BiLi$_2$O$_6$Ta (R3, #146)
functional: r2SCAN+rVV10
volume: 10.9 Å³ per atom

Ca$_3$Cd$_7$Cl$_{10}$H$_{10}$O$_{10}$ (P2/m, #10)
functional: HSE06+D3
volume: 16.0 Å³ per atom

W3Cu2SiC (Fd-3m), (111) surface
functional: DFT-r2SCAN
surface energy: 2.80 J/m²

lanthanum tantalate (I4$_1$/a, #88)
functional: DFT-r2SCAN
calculated band gap: 5.21 eV

Lu2ZnGa2O7 (P63mc), (11-21) surface
functional: DFT-r2SCAN
surface energy: 1.28 J/m²

La7Ti8Sb9O48 (P3)
functional: DFT-HSE06
calculated band gap: 3.54 eV

CdMnO$_5$Si (C2/c, #15)
functional: DFT-HSE06
calculated least direct gap: 3.47 eV

Au$_2$HgSiTe$_4$ (P$\bar{4}$, #81)
functional: r2SCAN+rVV10
formation energy: -0.03 eV per atom

HO$_3$Sb (P$\bar{1}$, #2)
functional: DFT-HSE06
calculated least direct gap: 3.73 eV

C$_4$Ge$_3$Hf$_2$Nb$_4$ (P$\bar{6}$m2, #187)
functional: DFT-r2SCAN
formation energy: -0.63 eV per atom

Ge3N4 (I-43d)
functional: DFT-r2SCAN
bulk modulus: 206 GPa
lab value: Ge3N4 (Fd-3m): bulk modulus = 295 GPa (powder, high-pressure equation of state)

Sn$_3$Y$_5$Zn (P6$_3$/mcm, #193)
functional: DFT-r2SCAN
volume: 26.5 Å³ per atom

C$_2$CaO$_6$Sr (Pmc2$_1$, #26)
functional: DFT-r2SCAN
density: 3.34 g/cm³
energy above competing phases: 3 meV/atom
cohesive energy: 6.04 eV/atom

K3Nb3O6(BO3)2 (Pmc21)
functional: DFT-HSE06
calculated band gap: 3.90 eV

Hg$_2$Mn$_2$O$_7$ (Fd$\bar{3}$m, #227)
functional: DFT-r2SCAN
volume: 11.0 Å³ per atom

Ag2PO3F (C2/c)
functional: DFT-HSE06
calculated band gap: 2.67 eV

BeS$_2$Zn (Pna2$_1$, #33)
functional: DFT-r2SCAN
bulk modulus: 87 GPa

GdSc3S6 (P21/m)
functional: a learned potential, on slabs that it relaxed and DFT didn't
mean surface energy of the equilibrium shape, from slabs that a learned potential relaxed and DFT didn't: 0.90 J/m²
share of the equilibrium shape on its main form of face, from slabs that a learned potential relaxed and DFT didn't: 20 %
flatness of the equilibrium shape, from slabs that a learned potential relaxed and DFT didn't: 1.1
elongation of the equilibrium shape, from slabs that a learned potential relaxed and DFT didn't: 1.1
sphericity of the equilibrium shape, from slabs that a learned potential relaxed and DFT didn't: 0.92

Mo19N27 (P31m)
functional: DFT-r2SCAN
formation energy: -0.49 eV per atom

Br$_5$IrSn (P2$_1$/c, #14), nonmagnetic calculation
functional: DFT-r2SCAN
volume: 34.7 Å³ per atom

Al$_{31}$AuSn$_{16}$Te$_{16}$ (P2, #3)
functional: HSEsol
formation energy: -0.15 eV per atom

KInO2 (P63/mmc)
functional: DFT-r2SCAN
volume: 14.5 Å³ per atom

lanthanum arsenide (F$\bar{4}$3m, #216)
functional: r2SCANh
volume: 39.3 Å³ per atom
lab value: LaAs (Fm-3m): volume = 29.09 Å³/atom (diffraction)

KTaW6S14 (P-6)
functional: r2SCAN+rVV10
density: 5.86 g/cm³
energy above competing phases: 0 meV/atom
cohesive energy: 5.68 eV/atom